DFT results

With DFT (PBEsol), we obtain for Zn2HfSnO6 (R3) a heat of formation of -2.16 eV per atom.
With RPBE, we obtain for t-zirconium oxide (remark: doubtful: it includes the strain energy of another functional's geometry) a heat of formation of -3.14 eV per atom. In the lab, ZrO2 (monoclinic, P21/c) shows a formation enthalpy of -1101 kJ/mol.
With DFT (PBEsol), we obtain for alpha-AlF3 (R-3c) a lattice constant a of 4.978 Å, a cell length c of 12.53 Å, a volumetric mass density of 3.112 g/cm3, a mean NN distance of 1.810 Å, a distance from aluminum to the closest atom in its first coordination shell of 1.810 Å and a distance from aluminum to the furthest atom in its first coordination sphere of 1.810 Å. In the lab, AlF3 (R-3c) shows a = 4.931, c = 12.446 Å (diffraction) and a density of 3.1 g/cm³ (trigonal).
Calculations on KLaZr$_2$O$_6$ (#25) with DFT (PBE) (remark: doubtful) yield a harmonic average of the effective mass of holes over crystal directions of 2.131 m₀.